DFT results

crystal  space group  system  theory  remark  result  lab value
PbSn4  I4/m  -  r2SCAN  doubtful  average DOS within approximately ±0.4 eV of the Fermi level 0.442 states/eV per atom  -
CrAu4  C2/m  +1.5% biaxial strain in the (001) plane  PBEsol  -  average DOS within approximately ±0.4 eV of the Fermi level 0.485 states/eV per atom; max. Γ phonon freq. (computed cell) 190.6 cm⁻¹; maximum site-projected spin moment 3.568 μB; strain energy per atom 3.739 meV per atom; average in-plane normal stress (+ tensile, − compressive) 2.510 GPa  unstrained CrAu4 (Au4X structure, I4/m): ordered moment 3.2 μB (for Cr, literature magnetic measurement)